{"formula": "L12 ZrRh3", "sg": "Pm-3m", "xc": "HSE03", "remark": "without LO-TO splitting", "highest Γ-point phonon frequency [cm-1]": 218}
{"formula": "monoclinic Mg2CdTe3", "sg": "Cc", "xc": "DFT-r2SCAN", "volume per atom [Å³ per atom]": 34.3}
{"formula": "tetragonal CaCuNiP2", "sg": "I-4m2", "xc": "PET-OMat-S (machine-learned potential)", "shear modulus (VRH average) [GPa]": 62.58, "Hill Young's modulus EH [GPa]": 157.0, "C11 [GPa]": 194.9, "C12 [GPa]": 42.31, "C13 [GPa]": 73.16, "C33 [GPa]": 195.7}
{"formula": "montroydite (mercury monoxide)", "sg": "Pnma", "case": "-1% (001) biaxial strain", "xc": "PBEsol+D3(BJ)", "remark": "doubtful: it relaxed to a cell whose proportions differ from the given one's by over 8%", "volume per atom [Å³ per atom]": 14.2, "experimental value": "unstrained HgO (Pnma): volume 16.07 Å³/atom (diffraction)"}
{"formula": "La3Cd", "sg": "Pm-3m", "xc": "DFT-r2SCAN", "remark": "doubtful", "D(E) averaged from about 0.2 eV below to about 0.2 eV above EF [states/eV per atom]": 1.150, "Fermi velocity averaged over the Fermi surface [10⁵ m/s]": 3.307}
{"formula": "tetragonal magnesium selenide", "sg": "P42/mnm", "case": "under biaxial strain of +1.6% in the (100) plane, other dimensions fixed", "xc": "DFT-PBEsol", "frequency of the lowest Γ-point optical mode (negative values denote imaginary frequencies) [cm-1]": 32.24, "ε∞ (isotropic average)": 4.533, "mean long-wavelength refractive index": 2.129, "experimental value": "unstrained MgSe (phase not stated): refractive index 2.44 (at 589 nm); unstrained MgSe (rock salt, Fm-3m): electronic permittivity 5.9"}
{"formula": "monoclinic BaAs2Sb", "sg": "C2/m", "xc": "DFT-r2SCAN", "bulk modulus B0 [GPa]": 35}
{"formula": "rhombohedral Co3Si2", "sg": "R-3m", "xc": "DFT-r2SCAN", "density ρ [g/cm3]": 6.610, "mean distance to the closest neighbouring atom [Å]": 2.308, "a [Å]": 4.822, "unit cell dimension c [Å]": 17.43, "avg. 1NN shell distance (Si site) [Å]": 2.364}
{"formula": "monoclinic Au2In2S3Se", "sg": "C2", "xc": "MS0", "remark": "doubtful", "hole effective mass (harmonic mean over directions) [m_0]": 1.511}
{"formula": "tetragonal ZnZr3N4", "sg": "I4/mmm", "xc": "DFT-PBEsol", "ΔHf [eV atom⁻¹]": -1.44}
{"formula": "triclinic Cu2HgBr2ClI", "sg": "P1", "xc": "DFT (LDA)", "remark": "doubtful: it includes the strain energy of another functional's geometry", "ΔHf [eV atom⁻¹]": -0.54}
{"formula": "HfMoCo4", "sg": "F-43m", "xc": "SevenNet-l3i5 (machine-learned potential)", "frequency of the lowest Γ-point optical mode (negative values denote imaginary frequencies) [cm-1]": 71.38}
{"formula": "Heusler TiCo2Al", "sg": "Fm-3m", "case": "-1% uniaxial strain along [110]", "xc": "r²SCAN+SOC", "D(E) averaged from about 0.2 eV below to about 0.2 eV above EF [states/eV per atom]": 0.297, "largest local magnetic moment (spin contribution) [Bohr magnetons]": 0.802, "magnitude of the largest atomic orbital magnetic moment [Bohr magnetons]": 0.016, "experimental value": "unstrained TiCo2Al (Fm-3m): ordered moment 0.35 μB (for Co)"}
{"formula": "trigonal SrMgAg2Si2", "sg": "P-3m1", "xc": "DFT-r2SCAN", "room-temperature resistivity [μΩ cm]": 21.9}
{"formula": "orthorhombic Cs2MgZnAg2Se4", "sg": "C222", "xc": "DFT-r2SCAN", "volume per atom [Å³ per atom]": 29.9}
{"formula": "tetragonal La4Pd2Zn2BC", "sg": "I4/mmm", "case": "+2.4% [100] uniaxial strain, lateral dimensions fixed", "xc": "DFT-HSE06", "D(E) averaged from about 0.2 eV below to about 0.2 eV above EF [states/eV per atom]": 0.480, "elastic strain energy [meV/atom]": 3.969, "uniaxial normal stress (compression negative) [GPa]": 2.203}